AsIn2P in P-4m2, +2.4% isotropic strain within the (001) plane
functional: PBE+D3
cell volume per atom: 27.7 Å³/atom

InN4Sc2Y in R3m, -2.4% isotropic strain within the (0001) plane
functional: r2SCAN
conduction-band effective mass: 0.41 m_e

Co2W in P-3m1, cell parameters taken from WMo2
functional: PW91
DOS near E_F (about ±0.2 eV): 1.514 states/eV per atom
DOS spin polarization near E_F: -43.18 %
maximum atom-resolved spin moment: 1.262 μ_B

Mn3Sn in I4/mmm, +2.4% biaxial strain in the (001) plane
functional: PBEsol
magnetization M: 0.23 Bohr magnetons per atom

Mo4N6WZr in P3m1
functional: PBEsol
cell volume per atom: 10.2 Å³/atom

TiAl3-type Pt3V
functional: r2SCAN
magnetization M: 0.26 Bohr magnetons per atom
experimental value: saturation moment per atom 0.025 μB (4.2 K, high-field magnetization to 150 kOe)

Ge3Si in P3m1
functional: HSE06@PBE
computed band gap: 0.83 eV

AlGaN2 in P3m1, ε = -2.25% along [11-20], all other strain components zero
functional: LDA
computed min. direct gap: 3.087 eV